{"formula": "silver gallium bismuth telluride AgGa₂BiTe₂", "sg": "I4̄m2, tetragonal", "xc": "LDA", "volume [Å³/atom]": 29.4}
{"formula": "intermetallic NiAgSn", "sg": "I4/mmm, tetragonal", "xc": "vdW-DF3-opt1", "volume [Å³/atom]": 17.2}
{"formula": "D022 VNi₃", "case": "+1.5% biaxial strain parallel to (001)", "xc": "HSE06", "volume [Å³/atom]": 10.9, "lab value": "unstrained VNi3 (I4/mmm): volume 11.31 Å³/atom (diffraction)"}
{"formula": "lanthanum gold selenide LaAuSe₂", "sg": "Pnnm, orthorhombic", "case": "-1.5% biaxial strain parallel to (010)", "xc": "HSE06", "volume [Å³/atom]": 28.5}
{"formula": "Sn4C3Ge", "sg": "I-42m", "xc": "r²SCAN", "volume [Å³/atom]": 18.8}
{"formula": "lanthanum copper antimonide LaCuSb", "sg": "I4₁md, tetragonal", "xc": "r²SCAN", "volume [Å³/atom]": 24.9}
{"formula": "Sr₂Ru₄Ge₂AsP", "sg": "Amm2, orthorhombic", "case": "-1% biaxial strain parallel to (100)", "xc": "MACE-MPA-0 (machine-learned potential)", "volume [Å³/atom]": 19.2}
{"formula": "barium titanium tantalum oxide Ba₂TiTaO₆", "sg": "Fm3̄m, cubic", "xc": "SevenNet-0 (machine-learned potential)", "volume [Å³/atom]": 13.7}
{"formula": "TiZrCGe", "sg": "P-6m2", "xc": "HSE06", "volume [Å³/atom]": 14.7}
{"formula": "hafnium tin selenide HfSn₂Se₆", "sg": "R3̄, rhombohedral", "case": "under uniaxial strain of +2.4% in the [112̄0] direction", "xc": "HSE06+D3(BJ)", "volume [Å³/atom]": 25.0}
{"formula": "AgInTeSe", "sg": "I2₁2₁2₁, orthorhombic", "xc": "HSE06", "volume [Å³/atom]": 31.2}
{"formula": "intermetallic Y₂CuIn", "sg": "Fm3̄m, cubic", "xc": "PBEsol", "volume [Å³/atom]": 23.3}
{"formula": "GaAl₂NAs₂", "sg": "Cm, monoclinic", "xc": "r²SCAN", "volume [Å³/atom]": 18.8}
{"formula": "CdInGaSnAs₄", "sg": "I4̄, tetragonal", "xc": "vdW-DF3-opt2", "volume [Å³/atom]": 27.0}
{"formula": "Ge5C3", "sg": "R3m", "xc": "PET-OMAD-S (machine-learned potential)", "volume [Å³/atom]": 14.8}
{"formula": "Ga₂AlNAs₂", "sg": "Cm, monoclinic", "xc": "HSE12", "volume [Å³/atom]": 18.1}
{"formula": "Pt7In", "sg": "Fm-3m", "xc": "r²SCAN", "volume [Å³/atom]": 15.7}
{"formula": "intermetallic Ca₂PtAu", "sg": "Fm3̄m, cubic", "xc": "LDA", "volume [Å³/atom]": 20.5}
{"formula": "intermetallic Ta₆NiPt₃", "sg": "Amm2, orthorhombic", "case": "+0.75% biaxial strain parallel to (100)", "xc": "PBEsol", "volume [Å³/atom]": 16.4}
{"formula": "intermetallic CdAgCu", "sg": "I4mm, tetragonal", "xc": "r2SCAN+SOC", "volume [Å³/atom]": 16.2}
{"formula": "barium magnesium platinum germanide BaMgPtGe₂", "sg": "I4̄m2, tetragonal", "xc": "SOGGA11", "volume [Å³/atom]": 22.7}
{"formula": "yttrium palladium phosphide YPd₂P₂", "sg": "P4/mmm, tetragonal", "xc": "r2SCAN-L", "volume [Å³/atom]": 16.8}
{"formula": "Li₂Mg₂AsP", "sg": "P4̄m2, tetragonal", "case": "(2,2) superlattice", "xc": "PET-OMAD-S (machine-learned potential)", "volume [Å³/atom]": 18.5}
{"formula": "strontium bismuth indium sulfide Sr₂BiInS₅", "sg": "Cmc2₁, orthorhombic", "xc": "PBEsol", "volume [Å³/atom]": 24.4}